Simulation summary

When ⅔ F + ⅓ CCH on Si(111) at +1% strain is calculated with VASP (PBE), the energy change upon grafting is -0.616 eV per site, the ionization energy I is 5.04 eV and the Eea is 4.54 eV.

We ran PET-MAD, on a structure that it relaxed and DFT didn't on AuBiPd6(111) (space group Fm-3m, cubic) and found that its ΔE_ads of O* (MLFF energy, MLFF-optimised geometry) is 1.50 eV, its MLIP adsorption energy of OH (MLIP-relaxed structure) is 0.49 eV and its oxygen adsorption energy minus OH adsorption energy, relaxed and evaluated with a machine-learning interatomic potential is 1.01 eV.

We ran r2SCAN+U on La2LiMnO6 (space group P2_1/c, monoclinic) and found that its net magnetic moment μ is 0.20 μ_B/atom.

We ran r²SCAN on CdDy5Pd2 (space group I4/mcm, tetragonal) (remark: 4f moments left out; the magnetic order is undecided) and found that its maximum atomic magnetic moment μ_max is 0.04 μB, its saturation magnetization is 0.03 T, its spin polarization ratio at the Fermi energy (absolute value) is 3 % and its energy of the lowest non-ferromagnetic order relative to the ferromagnetic state is 4 meV per magnetic atom.

When CaSiN2 (space group Pna21) is calculated with r²SCAN, the net magnetic moment μ is 0.00 μ_B/atom.

We ran HSE06+D3 on Cl2Hg (space group Pnma, orthorhombic) and found that its calculated band gap is 4.26 eV. When it is measured, the band gap is 4.4 eV.

When HSeZr2 (space group P3m1, trigonal) is calculated with BEEF-vdW, the calculated band gap is 0.00 eV.

We ran PBE on ReSi2 (space group I4/mmm) and found that its mean atomic volume is 13.3 Å³ per atom. Experiment gives it a volume of 12.58 Å³/atom (diffraction).